- β-GaSe (space group #194): r2SCAN+rVV10 incompressibility 32 GPa; vs experiment: GaSe (P-6m2): bulk modulus 34 GPa (give or take 2, by compression)
- Tb2MgGe2 (space group P4/mbm): r2SCAN incompressibility 79 GPa
- TlCrP2O7 (space group P21/c): r2SCAN+U incompressibility 69 GPa
- Pd5ZnS (space group P4/mmm): r2SCAN incompressibility 163 GPa
- ClO$_8$Pb$_2$Se$_2$V (space group #4): r2SCAN+rVV10 incompressibility 52 GPa
- niobium chromium germanide (NbCrGe) (space group #189): PBEsol incompressibility 215 GPa
- Mo (space group Im-3m): r2SCAN incompressibility 274 GPa; vs experiment: bulk modulus 272.5 GPa (298 K, isothermal)
- GeTe$_2$ (space group #122): r2SCAN+rVV10 incompressibility 16 GPa
- yttrium indium telluride (YInTe$_2$) (space group #166): r2SCAN incompressibility 32 GPa
- intermetallic TaNi$_5$Zn$_2$ (space group #139): r2SCAN incompressibility 200 GPa
- aluminum molybdenum oxide (AlMoO$_3$) (space group #11): r2SCAN+U incompressibility 126 GPa
- ordered Sn$_{0.5}$Ge$_{0.5}$Te (space group #6): r2SCAN+rVV10 incompressibility 35 GPa
- Ag2CuMnO4 (space group C2/m): r2SCAN+U incompressibility 131 GPa
- Cr$_2$O$_4$Si (space group #70): r2SCAN+U incompressibility 117 GPa; vs experiment: bulk modulus 93.7 GPa (single crystal, high-pressure single-crystal X-ray diffraction to 9.22 GPa)
- AlGeTe$_3$ (space group #148): r2SCAN+D4 incompressibility 27 GPa
- barium molybdenum oxide (Ba$_2$MoO$_4$) (space group #139): r2SCAN incompressibility 125 GPa
- copper scandium sulfide (CuScS$_2$) (space group #156): r2SCAN incompressibility 91 GPa
- intermetallic ThPd (space group #63): r2SCAN incompressibility 104 GPa
- Mn4H7 (space group P21/m): r2SCAN+rVV10 incompressibility 71 GPa
- B$_2$Mn$_3$O$_6$ (space group #58): r2SCAN+U incompressibility 133 GPa
- scandium niobium boride (ScNbB$_3$) (space group #63): r2SCAN incompressibility 230 GPa
- strontium lutetium copper selenide (SrLuCuSe$_3$) (space group #63): r2SCAN incompressibility 54 GPa
- La3MoO6 (space group R-3): r2SCAN+U incompressibility 124 GPa
- strontium palladium phosphide (Sr$_2$Pd$_4$P$_3$) (space group #119): r2SCAN incompressibility 105 GPa